{"compound": "B7N5P2", "space_group": "I-4m2", "system": "at 10 GPa", "method": "r²SCAN", "wavenumber of the lowest-lying optical phonon at the Brillouin zone centre (negative if imaginary) [cm^-1]": 221.9, "mean κ_lat (T = 300 K) [W/mK]": 220.3, "in-plane (⊥ c) lattice thermal conductivity at 300 K [W/mK]": 266.9, "average lattice thermal conductivity of the isotopically pure crystal at 300 K [W/mK]": 250.9}
{"compound": "LiLuC2O6", "space_group": "R-3", "system": "uniaxial strain ε = +2.4% along [0001]", "method": "r2SCAN+D4", "calculated lowest direct band-gap energy E_dir [eV]": 5.658}
{"compound": "chalcostibite CuSbS2", "method": "DSH", "calculated bandgap [eV]": 1.68, "observed": "band gap = 1.4 eV (powder, diffuse reflectance)"}
{"compound": "Bi2S2Se", "space_group": "Immm", "method": "GGA-PBEsol", "calculated lowest direct band-gap energy E_dir [eV]": 0.832}
{"compound": "BaZn2GaGe", "space_group": "I-4m2", "method": "GGA-PBEsol", "C33 [GPa]": 86.63, "C44 [GPa]": 35.27, "direction-averaged Drude plasma frequency [eV]": 5.294, "Drude plasma frequency for light polarized in the basal plane [eV]": 5.941, "intraband plasma frequency ωp (E ∥ c) [eV]": 3.670, "orientation-averaged ρλ product [10⁻¹⁶ Ω m²]": 13.57}
{"compound": "Ba3Sr3Se2Te4", "space_group": "C2", "method": "GGA-PBEsol", "polycrystalline longitudinal sound velocity [km s⁻¹]": 3.559, "S-wave velocity of the polycrystalline material [km s⁻¹]": 2.038, "Debye temperature (elastic) [K]": 202.5}
{"compound": "Lu2GaTe", "space_group": "R-3m", "method": "GGA-PBEsol", "volume per atom [Å3/atom]": 24.7}
{"compound": "LiScSn2O6", "space_group": "R3", "method": "DFT-LDA", "volume per atom [Å3/atom]": 11.3}